Computed values

GGA-PBEsol gives GaScO3 (space group P3m1) a static dielectric constant of 25.0.
GGA-PBEsol predicts that BiTiSr2O6 (space group P4/mmm) (remark: doubtful) has a density of states within about 0.2 eV of the Fermi energy of 0.066 states/eV per atom.
r²SCAN gives rock-salt InSb a theoretical density of 6.965 g/cm3, a mean NN distance of 3.044 Å, an a-axis lattice constant of 6.088 Å and a smallest separation between any indium atom and another atom of 3.044 Å. As measured, InSb (cubic, F-43m) has a density of 5.775 g/cm³ (300 K).
r²SCAN predicts that δ-MoN (space group P6_3mc) has an a-axis lattice constant of 5.734 Å, a c-axis lattice parameter of 5.642 Å, a theoretical density of 9.091 g/cm3, a mean NN distance of 2.142 Å, a shortest center-to-vertex distance in the Mo coordination polyhedron of 2.130 Å and a longest Mo bond length in the first coordination shell of 2.219 Å. Experiment gives MoN (P63mc) a = 5.742, c = 5.619 Å (hexagonal delta, powder XRD). Experiment gives MoN (phase not stated) a density of 9180 kg/m³.
PBE+D3 gives Na3SbSeS3 (space group R3m) (-2.25% biaxial strain in the (0001) plane, other dimensions held) a calculated smallest valence-to-conduction band gap at the same k-point of 1.736 eV.
r²SCAN gives wurtzite GaAs (space group P6_3mc) (+1.2% biaxial strain in the (0001) plane) a cell volume per atom of 23.2 A^3/atom. As measured, unstrained GaAs (F-43m) has a volume of 22.59 Å³/atom (diffraction).
GGA-PBEsol gives Ga5As2Sb3 (space group R3m) (+2% biaxial strain in the (0001) plane) an ε⊥ (normal to the (0001) plane) of -1.012 %.
PBE+D3(BJ) gives MgSn3O4 (space group P4mm) a theoretical density of 5.345 g/cm3, a mean NN distance of 2.146 Å, an a-axis lattice constant of 3.870 Å, a c-axis lattice parameter of 9.218 Å and a Mg-site bond length averaged over the 4 nearest neighbours of 1.984 Å.
GGA-PBEsol gives HgCd4S5 (space group I-4) a theoretical density of 5.421 g/cm3, a mean NN distance of 2.523 Å, an a-axis lattice constant of 9.225 Å, a c-axis lattice parameter of 5.834 Å and a S-site bond length averaged over the 4 nearest neighbours of 2.526 Å. When HgCd4S5 (phase not stated) is measured, the density is 5.492 g/cm³ (orthorhombic, calculated from X-ray cell).
rev-vdW-DF2 gives In2Sb2Se3Te3 (space group Cm) a calculated smallest valence-to-conduction band gap at the same k-point of 0.324 eV.
PBE+D3(BJ) predicts that NbVHfS6 (space group P3m1) has a theoretical density of 5.074 g/cm3, a mean NN distance of 2.454 Å, an a-axis lattice constant of 3.393 Å, a c-axis lattice parameter of 16.89 Å and a V-site bond length averaged over the 6 nearest neighbours of 2.387 Å.
LDA gives HfZrBa2O6 (space group P4/mmm) a calculated smallest valence-to-conduction band gap at the same k-point of 3.376 eV.